Computed values

NaGeSb (R3m); vdW-DF; second-order elastic constant C<sub>44</sub>: 10.05 GPa; Poisson's ratio (Voigt–Reuss–Hill average): 0.263; longitudinal sound speed in the polycrystalline material: 3.315 km/s; transverse sound velocity v<sub>t</sub> of the polycrystalline aggregate: 1.879 km/s; Debye temperature (elastic): 199.4 K
thortveitite (Sc<sub>2</sub>Si<sub>2</sub>O<sub>7</sub>), +0.5% uniaxial strain along [001]; rigid-ion Morse (force field); V/N: 11.7 A^3/atom; vs observed: unstrained Sc2Si2O7 (C2/m): volume 11.47 Å³/atom (diffraction)
Ag<sub>2</sub>PAsO<sub>6</sub> (P-1); PBEsol; enthalpy of formation: -1.09 eV/atom
Ti3NbMoAl (I4/mmm); PBEsol; second-order elastic constant C<sub>33</sub>: 201.7 GPa; second-order elastic constant C<sub>44</sub>: 37.79 GPa; Poisson's ratio (Voigt–Reuss–Hill average): 0.364; longitudinal sound speed in the polycrystalline material: 5.669 km/s; transverse sound velocity v<sub>t</sub> of the polycrystalline aggregate: 2.621 km/s; Debye temperature (elastic): 348.1 K
6H-ZnS (P6<sub>3</sub>mc); r2SCAN; total (electronic + ionic) dielectric constant: 8.5; vs observed: ZnS (phase not stated): static permittivity 8.7 (polycrystal, static (0 Hz))
FeB (P-6m2), +2.25% biaxial strain in the (11-20) plane; SCAN; DOS near E<sub>F</sub> (about ±0.2 eV): 0.416 states/eV per atom; ⟨v<sub>F</sub>⟩: 3.809 10⁵ m/s; strain energy per atom: 15.77 meV atom⁻¹; avg. in-plane stress (+ = tension): 13.76 GPa
Co<sub>3</sub>Ga<sub>2</sub>Ge (Cmmm), +1.2% shear strain between [100] and [001]; PBEsol+DMFT; maximum long-time d-shell magnetic moment in the paramagnetic phase: 0.315 μ_B; largest instantaneous d-shell magnetic moment: 1.378 μ_B; mass enhancement m*/m: 1.616
Mg2SnSiN4 (I-42m); PBE0; calculated band gap E<sub>g</sub>: 3.39 eV
Rb<sub>2</sub>LiIrBr<sub>6</sub> (P-3m1); PET-OMat-S (machine-learned potential); V/N: 32.6 A^3/atom
ordered ZnSe<sub>0.5</sub>Te<sub>0.5</sub> (I-42d); Stillinger-Weber (force field); V/N: 25.6 A^3/atom
LuZrF6 (Fm-3m); PBEsol; DOS near E<sub>F</sub> (about ±0.2 eV): 1.008 states/eV per atom; second-order elastic constant C<sub>11</sub>: 236.2 GPa; second-order elastic constant C<sub>12</sub>: 12.36 GPa; second-order elastic constant C<sub>44</sub>: -1.25 GPa; VRH shear modulus G: 26.65 GPa; E<sub>VRH</sub>: 72.55 GPa
MgPd2Ag (Fm-3m); r2SCAN+D3(BJ)-ATM; enthalpy of formation: -0.44 eV/atom
Zr<sub>2</sub>VMo (Fm-3m); AM05+SOC (remark: not the ground state); net magnetization: 0.73 Bohr magnetons per atom
Sc<sub>3</sub>RuAg<sub>2</sub> (P4/mmm), +1% uniaxial strain along [001]; PBEsol; minimum optical phonon frequency ω<sub>min</sub> at the Γ point (imaginary modes negative): 77.10 cm⁻¹
CoAl<sub>2</sub> (Fm-3m); PBEsol; DOS near E<sub>F</sub> (about ±0.2 eV): 0.625 states/eV per atom; ⟨v<sub>F</sub>⟩: 5.674 10⁵ m/s; VRH shear modulus G: 52.58 GPa; E<sub>VRH</sub>: 138.4 GPa; second-order elastic constant C<sub>11</sub>: 203.6 GPa; second-order elastic constant C<sub>12</sub>: 85.79 GPa
Pb<sub>2</sub>Zn<sub>2</sub>SSe<sub>3</sub> (Pm); HSE06; calculated smallest valence-to-conduction band gap at the same k-point: 0.982 eV
SnVGe<sub>2</sub> (Pmc2<sub>1</sub>); r2SCAN; V/N: 20.4 A^3/atom
Sr<sub>2</sub>CoO<sub>3</sub> (Immm), on the lattice of Ca2CoO3; PBEsol; DOS near E<sub>F</sub> (about ±0.2 eV): 0.489 states/eV per atom; spin polarization near E<sub>F</sub>: -89.07 %; largest single-site spin moment (m<sub>max</sub>): 0.862 μ_B
ZnAu<sub>2</sub>Sn (Fm-3m); vdW-DF-cx; minimum optical phonon frequency ω<sub>min</sub> at the Γ point (imaginary modes negative): 75.74 cm⁻¹
YZn<sub>2</sub>Ge (P4/mmm), +2.4% biaxial strain in the (001) plane; SCAN+rVV10; V/N: 18.7 A^3/atom
HfPtO<sub>4</sub> (I4<sub>1</sub>md); PBEsol; orientationally averaged effective hole mass (harmonic average): 1.540 m_0; VRH shear modulus G: 80.37 GPa; E<sub>VRH</sub>: 216.4 GPa; second-order elastic constant C<sub>11</sub>: 450.4 GPa; second-order elastic constant C<sub>12</sub>: 24.53 GPa
CdHfN2 (R-3m), -0.8% biaxial strain in the (0001) plane; LDA; calculated band gap E<sub>g</sub>: 1.83 eV
TiWAl (I4mm); r2SCAN+SOC; calculated band gap E<sub>g</sub>: 0.00 eV
BaAl<sub>2</sub>SnO<sub>6</sub> (P-3m1); rVV10; electron effective mass m*: 0.39 m_0